DFT results

## Mg14CuMnO16 (P4/mmm, no. 123), -2.4% biaxial strain in the (001) plane, other dimensions held
rVV10 results
D(E) averaged from about 0.4 eV below to about 0.4 eV above E_F: 0.103 states/eV per atom
DOS spin polarization near E_F: 20.48 %
largest single-site spin moment (m_max): 3.627 μB

## W3Re (P4/mmm, no. 123)
LDA (VWN) results
D(E) averaged from about 0.2 eV below to about 0.2 eV above E_F: 0.664 states/eV per atom
Fermi velocity averaged over the Fermi surface: 5.547 10⁵ m/s

## TiWAl2Co2 (P-4m2, no. 115)
PET-OMat-S (machine-learned potential) results
ΔE_f: -0.23 eV atom⁻¹

## B2 TiRu (Pm-3m, no. 221)
revPBE results
volume: 14.9 Å³ per atom
measured: volume = 14.42 Å³/atom (diffraction)